Calculated properties

Formula; Symmetry; System; experiment; Functional; Mean atomic volume [Å^3/atom]
C₂₀H₁₄N₂O₈; P-1; at 4 GPa; C20H14N2O8 (P-1) at ambient pressure: volume 9.84 Å³/atom (296 K, diffraction); rVV10; 8
MoPt; Pmma; -1% uniaxial strain along [100]; -; PBEsol; 15
Gd2Cu2S5; P42/m; -; -; HSE06; 21
Rb₂TiBr₄I₂; C2/m; -; -; BEEF-vdW; 39
Pb₂Mg₂SSe₃; P3m1; -; -; HSE06; 31
Li₂PtCl₆; Fm-3m; -; -; PBEsol; 23
Pt2Li; Fd-3m; -; volume 18.29 Å³/atom (diffraction); r2SCAN+SOC; 17
Rb₂AgLuF₆; Fm-3m; -; -; PBEsol; 18
Mg₂Sn₂Se₃Te; Amm2; -; -; rVV10; 28
NbPt₂S₄Se₂; C2/m; at 1.5 GPa; -; rev-vdW-DF2; 20
La₂PtGa₁₀; I4/mmm; -; -; PBEsol; 19
SrZrO₃; Pnma; -; volume 13.79 Å³/atom (diffraction); HSE06; 14